| compound | symmetry | case | method | remark | result | measured |
|---|---|---|---|---|---|---|
| φ-In2Ag | - | under 4 GPa | DFT-r2SCAN | - | basal-plane resistivity due to electron-phonon scattering at 300 K 9.898 micro-ohm cm; c-axis ρe-ph at 300 K 10.84 micro-ohm cm; λe-ph 0.658; mean free path of electrons at 300 K 9.794 nm | - |
| infinite-layer CuCaO2 | - | - | DFT-r2SCAN | - | basal-plane resistivity due to electron-phonon scattering at 300 K 4.339 micro-ohm cm; c-axis ρe-ph at 300 K 260.0 micro-ohm cm; λe-ph 0.112; mean free path of electrons at 300 K 31.04 nm | - |
| MoTiN2 | P-6m2, no. 187 | - | DFT-PBEsol | doubtful | basal-plane resistivity due to electron-phonon scattering at 300 K 32.72 micro-ohm cm; c-axis ρe-ph at 300 K 110.4 micro-ohm cm; λe-ph 0.197; mean free path of electrons at 300 K 6.592 nm | - |
| beryllium | P63/mmc, no. 194 | - | DFT-PBEsol | doubtful | basal-plane resistivity due to electron-phonon scattering at 300 K 3.201 micro-ohm cm | resistivity = 3.21 μΩ cm (in the basal plane, 293 K, critical evaluation of published data) |
| NbGeSb | P4/nmm, no. 129 | - | DFT-PBEsol | - | basal-plane resistivity due to electron-phonon scattering at 300 K 32.47 micro-ohm cm; c-axis ρe-ph at 300 K 48.53 micro-ohm cm; λe-ph 0.145; mean free path of electrons at 300 K 12.71 nm | - |
| Zr2Si | I4/mcm | - | DFT-PBEsol | - | basal-plane resistivity due to electron-phonon scattering at 300 K 29.43 micro-ohm cm; c-axis ρe-ph at 300 K 11.76 micro-ohm cm; λe-ph 0.210; mean free path of electrons at 300 K 9.567 nm | resistivity = 49.4 μΩ cm (tetragonal) |
| AlB2-type zirconium boride | - | - | DFT-PBEsol | - | basal-plane resistivity due to electron-phonon scattering at 300 K 4.495 micro-ohm cm; c-axis ρe-ph at 300 K 5.646 micro-ohm cm; λe-ph 0.115; mean free path of electrons at 300 K 50.82 nm | resistivity = 9.2 μΩ cm (AlB2 type, 293 K), resistivity = 9 μΩ cm |
| AlBaSi | P-6m2, no. 187 | - | DFT-PBEsol | doubtful | basal-plane resistivity due to electron-phonon scattering at 300 K 55.58 micro-ohm cm; c-axis ρe-ph at 300 K 202.2 micro-ohm cm; λe-ph 0.766 | - |